Compound; Space group; Case; Functional; Remark; Result; experiment
Al2NiAg; R3m; -; vdW-DF-C09; -; calculated band gap 0.00 eV; -
BaCaTi2O6; P4/mmm; -1% uniaxial strain along [001]; DFT-PBE; -; electron effective mass 0.59 m_e; -
monoclinic Ni-Al compound NiAl3; C2/m; -; DFT (LDA); -; density of states within about 0.2 eV of the Fermi level 0.464 states/eV per atom; -
hexagonal indium arsenide (InAs); P63/mmc; -; PBE+D3(BJ); -; volume 23.1 Å³/atom; InAs (F-43m): volume 27.79 Å³/atom (diffraction)
hexagonal CdTe; P63mc; -1% [1-100] uniaxial strain; DFT-PBEsol; -; volume 33.8 Å³/atom; unstrained CdTe (F-43m): volume 34.01 Å³/atom (diffraction)
Pb4S2SeTe; Pmm2; -; rev-vdW-DF2; -; volume 28.9 Å³/atom; -
molybdenum telluride (MoTe2); -; 2D sheet, biaxially strained in plane by +3.6%; HSE06@PBE; -; calculated smallest direct gap 1.405 eV; -
orthorhombic Sm2SbVO7; Imma; -; PBE+U; -; "lattice constant a 7.370 Å; lattice constant b 7.468 Å; lattice constant c 10.44 Å"; -
monoclinic W3GeSi5; Cm; ε = +3% along [010], all other strain components zero; DFT (r2SCAN); doubtful; density of states within about 0.2 eV of the Fermi level 0.083 states/eV per atom; -
SnSSe; -; 2D sheet, +2.25% in-plane uniaxial strain perpendicular to the shortest lattice vector, other dimensions fixed; DFT (LDA); -; ionization potential 6.37 eV; -
monoclinic gold chromium ruthenium oxide (AuCr2RuO4); C2/m; -; AM05; not the ground state; calculated band gap 0.00 eV; -
HfWO5; Pmn21; -; WC; -; volume 14.2 Å³/atom; -
hexagonal HgGeSe2; P-6m2; -; DFT (LDA); -; density of states within about 0.2 eV of the Fermi level 0.327 states/eV per atom; -
orthorhombic strontium aluminum hafnium oxide (SrAl2HfO6); Imm2; -4.5% [100] uniaxial strain; DFT-PBE; -; "energy relative to the unstrained cell 18.73 meV/atom; uniaxial stress, positive in tension -12.66 GPa"; -
rhombohedral GeSb2Te4; R-3m; +2% [1-100] uniaxial strain; SevenNet-l3i5 (machine-learned potential); -; volume 30.8 Å³/atom; -
rhombohedral copper iron selenide (CuFeSe2); R-3m; input structure in space group R-3m; PW91; -; "density of states within about 0.2 eV of the Fermi level 0.795 states/eV per atom; mean Fermi velocity 3.452 10⁵ m/s; spin polarisation near the Fermi level -28.15 %; largest spin moment on one atom 2.449 μB"; -
trigonal ordered GaSe0.25S0.75; P-3m1; ordered, space group P-3m1, 0% unlike pairs; PBE+D3(BJ); -; formation energy -0.68 eV/atom; -
trigonal GePb3C3Sn; P3m1; 6 GPa; WC; -; density of states within about 0.2 eV of the Fermi level 0.200 states/eV per atom; -
orthorhombic hafnium niobium boride (HfNbB2); Pmn21; -; DFT (LDA); doubtful: it includes the strain energy of another functional's geometry; formation energy -0.80 eV/atom; -
WMoSe2Te2; P-6m2; -; rev-vdW-DF2; doubtful; hole mass (harmonic mean over directions) 0.896 m_e; -
cubic ordered Ta3Sn0.5Ge0.5; Pm-3; +1.5% equibiaxial strain in (001), other strain components zero; DFT-PBEsol; -; "mean distance to the nearest neighbour 2.675 Å; shortest distance from Ge to its first shell of neighbours 2.910 Å; longest distance from Ge to its first shell of neighbours 2.936 Å"; -
ScInS2Se; P2/m; -; PET-OMat-S (machine-learned potential); -; formation energy -0.97 eV/atom; -
orthorhombic ordered BaZr0.5Ti0.5O3; Amm2; +3% equibiaxial strain in (001), other strain components zero; rigid-ion Morse (force field); doubtful; "energy relative to the unstrained cell 29.06 meV/atom; mean in-plane stress, positive in tension 10.41 GPa"; -
hexagonal manganese mercury oxide (MnHgO2); P63/mmc; -; DFT (r2SCAN); -; largest spin moment on one atom 3.370 μB; -
rhombohedral indium aluminum oxide (InAlO3); R32; +1.5% [0001] uniaxial strain; optB88-vdW; -; "energy relative to the unstrained cell 1.816 meV/atom; uniaxial stress, positive in tension 3.540 GPa"; -
orthorhombic barium selenide (BaSe2); Cmcm; -; DFT-PBE; -; volume 36.7 Å³/atom; BaSe2 (C2/c): volume 33.10 Å³/atom (diffraction)
TiSSe; -; 2D sheet; DFT-PBEsol; -; density of states within about 0.2 eV of the Fermi level 0.209 states/eV per atom; -
WReS3Se; P3m1; -; PBE+D3(BJ); -; magnetic moment 0.09 μB/atom; -
rhombohedral ordered AlAs0.5Sb0.5; R3m; +1% [11-20] uniaxial strain; PBE0; -; calculated band gap 1.68 eV; -
orthorhombic tantalum oxide (Ta2O5); Cmmm; -; DFT-PBEsol; doubtful; electron effective mass 0.39 m_e; -
zinc-blende AlP; F-43m; -; HSEsol; -; calculated smallest direct gap 4.121 eV; smallest direct gap 3.62 eV (experimental value from Madelung's handbook)
M′-NdTaO4; -; (010) biaxial strain, ε = +2%; PET-OMat-S (machine-learned potential); -; "energy relative to the unstrained cell 9.538 meV/atom; mean in-plane stress, positive in tension 5.495 GPa"; -